Calculated properties

At the GGA-PBEsol level, neutral N in an interstitial position (N_i) in monoclinic Ni5Pt5Co2 (C2/m, #12) (36-atom simulation cell) (remark: doubtful) shows a net magnetic moment of the simulation cell (spin only) of 22.99 Bohr magnetons.
When USbTe (P4/nmm) is measured, the volume is 28.15 Å³/atom (diffraction). At the MACE-MPA-0 (machine-learned potential) level, tetragonal USbTe (P4/nmm, #129) shows an average volume per atom of 28.0 Å³/atom.
According to r²SCAN+rVV10, Fe substituting for Al in RuCu3Al8 (Pm-3m) (1 in 32) has a substitution energy E_sub of 1.50 eV.
According to PET-MAD-S 1.6 (machine-learned potential), monoclinic AlIn5P4Sb2 (Cm, #8) has an E_form of -0.31 eV per atom.
At the r²SCAN level, a slab model of the (100) surface of Zn2SrAs2 (thickness ≈ 8 Å, indices referred to the ordered cell, Bi substituted for the outermost As) shows an electronic density of states near the Fermi level (within about 0.2 eV) of 0.393 states/eV per atom.
At the vdW-DF2 level, monoclinic Zn2Cd4Mg2PTe7 (Cm, #8) (dopants close together) (remark: doubtful: it includes the strain energy of another functional's geometry) shows a pair association energy (negative favors association) of -0.129 eV.
According to DD-r²SCANH, an As-for-Se substitution (As_Se) in tetragonal Al2MgSe4 (I-42m, #121) (sublattice concentration 1/20) (remark: doubtful) has a theoretical maximum gap around the Fermi energy of 2.219 eV.
At the PET-OMat-S (machine-learned potential) level, orthorhombic NiVBaAsP (C222_1, #20) shows an average volume per atom of 20.5 Å³/atom.
At the r²SCAN level, the (110) surface plane of tetragonal AuNiTaTi (P4mm, #99) (film thickness 9.0 Å) shows an electronic density of states near the Fermi level (within about 0.2 eV) of 0.779 states/eV per atom.
At the LDA level, the (11-20) surface plane of rhombohedral CrCsTe2 (R-3m, #166) (film thickness 8.3 Å) shows a magnetic moment of 0.75 Bohr magnetons per atom.
At the r²SCAN+D4 level, the (100) surface plane of tetragonal Ga3ZnCa (I-4m2, #119) (film thickness 6.2 Å) shows a vacuum work function of 4.03 eV.
According to HSE12s, the (110) surface plane of cubic InRh2Fe (Fm-3m, #225) (film thickness 4.4 Å) has an electronic density of states near the Fermi level (within about 0.2 eV) of 0.314 states/eV per atom, a spin polarization near the Fermi level of -18.30 % and a largest local spin magnetic moment μ_spin of 3.854 Bohr magnetons.
According to GGA-PBEsol, the (010) surface plane of orthorhombic Cd3Mg2S5 (Imm2, #44) (film thickness 10.2 Å) has an electron affinity of 3.98 eV.
According to GGA-PBEsol, the (100) surface plane of orthorhombic BiSc5 (Cmmm, #65) (film thickness 6.7 Å) has an E_surf of 1.13 J/m2.
According to MVS, tetragonal PtLa4 (I4/m, #87) has an electronic density of states near the Fermi level (within about 0.4 eV) of 1.240 states/eV per atom.
At the MEAM (force field) level, the (311) surface plane of L12-ordered PtFe3 (film thickness 6.6 Å) shows an E_surf of 2.71 J/m2.